DFT results

PBEsol predicts that CuIn2Bi (R3m, rhombohedral) ((0001)-plane biaxial strain: -1.2%) has a V/N of 24 Å³ per atom.

SOGGA gives ordered Ba0.5Sr0.5HgSb (P-3m1, trigonal) (at p = 4 GPa) a V/N of 27 Å³ per atom.

PBEsol predicts that ordered In0.5Al0.5P0.5As0.5 (Pmm2, orthorhombic) has a V/N of 24 Å³ per atom.

PET-OMat-S+D3(BJ) (machine-learned potential) predicts that C5H8Cl8V2O5 (P2_1/c, monoclinic) has a V/N of 15 Å³ per atom.

r2SCAN predicts that PtAg3Au3In5 (P3m1, trigonal) has a V/N of 22 Å³ per atom.

PBEsol gives Ir2CoPdSi2 (P3m1, trigonal) ((0001)-plane biaxial strain: -3%) a V/N of 13 Å³ per atom.

PBEsol gives Pd5ZnBi (P4/mmm) (+1% biaxial strain in the (001) plane) a V/N of 17 Å³ per atom.

PBEsol predicts that Hf7AlC2N2 (Pmm2, orthorhombic) has a V/N of 15 Å³ per atom.

r2SCAN gives AuAgCl6 (P312, trigonal) ((0001)-plane biaxial strain: +2.25%) a V/N of 24 Å³ per atom.

r2SCAN gives SnBiTe3 (P2_1/m, monoclinic) a V/N of 36 Å³ per atom.

PBEsol gives FeCo2Ir2ZnGa2 (P4mm, tetragonal) a V/N of 12 Å³ per atom.

PET-OMAD-S (machine-learned potential) gives Al2B2P3N (P3m1, trigonal) a V/N of 13 Å³ per atom.

GFN1-xTB (tight binding) predicts that RuCoNi2Si8 (R-3m, rhombohedral) (uniaxial strain ε = -3% along [1-100]) has a V/N of 15 Å³ per atom.

vdW-DF-cx gives In3S4 (Cmmm) (-3% uniaxial strain along [010]) a V/N of 23 Å³ per atom. As measured, unstrained In3S4 (Fd-3m) has a volume of 22.02 Å³/atom (diffraction).

r2SCAN predicts that spinel trisilicon tetranitride has a V/N of 8 Å³ per atom. Measurements on Si3N4 (P63/m) find a volume of 10.40 Å³/atom (295 K, diffraction).

PET-OMAD-S (machine-learned potential) predicts that Zr3AlN (Cmcm) has a V/N of 17 Å³ per atom.